DFT results

formula, symmetry, case, expt., theory, remark, calculated E_gap [eV]
CuAu-ordered AlGaAs2, P-4m2, -1% uniaxial strain parallel to [100], -, HSE06 hybrid DFT, -, 1.9
calcite-type AlBO3, R-3c, -, -, GGA-PBEsol, -, 5.8
SnSiO4, Pc, -, -, HSE06@PBE, -, 5.0
MgCd2HgTe4, Cm, -, -, GGA-PBE, -, 0.6
MoSeTe, P-6m2, -, -, HSE06@PBE, -, 1.1
rutile TiO2, P42/mnm, -, "band gap 3.02 eV (rutile, indirect)", GW (G0W0 from PBE), -, 3.2
ZB InP, -, -, band gap 1.35 eV (300 K), GW (G0W0 from PBE), -, 1.0
Nb2CuCo, P4/mmm, -, -, r2SCAN meta-GGA, -, 0.0
GeSi3O8, P3, at 3 GPa, -, GGA-PBEsol, -, 4.8
Zr2CN, P4/mmm, fixed Nb2CN cell, -, GGA-PBE, -, 0.0
K2BaSi4, Ima2, -, -, PBE0, -, 2.3
LaZnSbO, P4/nmm, -, -, LDA (VWN), -, 0.0
ZrTi3N4, Cmmm, -, -, revPBE, -, 0.0
BaNCTeCl, P21/m, "(100) in-plane biaxial strain of +2.4%, no out-of-plane cell relaxation", -, HSE06@PBE, -, 3.7
h-BN, P63/mmc, +0.75% uniaxial strain along [1-100], "unstrained BN (hexagonal, P63/mmc): band gap 6.4 eV (approximate)", PBE0@PBE, -, 5.5
Ga3Al2P4As, Cm, +2% uniaxial strain parallel to [001], -, GGA-PBEsol, -, 1.3
ZrSiO4, Cmmm, -, ZrSiO4 (amorphous): band gap 6.0 eV, GW (G0W0 from LDA), -, 3.4
MgZn3Se4, P3m1, -, -, GLLB-SC, -, 2.4
Ba2CeTiO6, P4/mmm, fixed Ba2CeZrO6 cell, -, HSE06 hybrid DFT, -, 3.5
BaMnO3, R3m, "+4.5% biaxial strain in the (0001) plane, other dimensions held", -, GGA-PBEsol, -, 1.4
Ga3Al3Sb3Bi2As, Cm, under an applied pressure of 3 GPa, -, HSE06 hybrid DFT, -, 1.0
Zn2PbGeO6, R3, -, -, HSE06 hybrid DFT, "doubtful: the step to a band edge, which was taken from another method's bands, may not hold here", 1.8
wurtzite MnO, P63mc, spin-paired calculation, "MnO (Fm-3m): band gap 4.1 eV (powder, O K-edge x-ray emission and absorption)", AM05, -, 0.0
Hf2Ti2VN5, C2/m, +2% (001) biaxial strain, -, GGA-PBEsol, -, 0.0
Zr3Ti2O10, I4/mmm, -, -, WC, -, 1.4
Bi2S3, R-3m, +0.75% (0001) biaxial strain, "unstrained Bi2S3 (orthorhombic, Pnma): band gap 1.3 eV", PBEsol0, -, 1.9
Mg2GeSiN4, I-4, under an applied pressure of 10 GPa, -, GGA-PBE, -, 3.8
HfSiO4, Cmmm, under an applied pressure of 3 GPa, HfSiO4 (amorphous) at ambient pressure: band gap 6.0 eV, mBJ, -, 3.5
BaSrF2Cl2, Imma, +0.75% uniaxial strain parallel to [001], -, HSE06@PBE, -, 7.1
RuRhAl2, P4/mmm, "+2% uniaxial deformation along [110], cell otherwise fixed", -, PW91, -, 0.0
In4PAs3, P-43m, -, -, HSE06 hybrid DFT, -, 0.4
As2Se3, C2/m, -2% (100) biaxial strain, unstrained As2Se3 (amorphous): optical gap 1.8 eV (approximate), r2SCAN meta-GGA, -, 0.5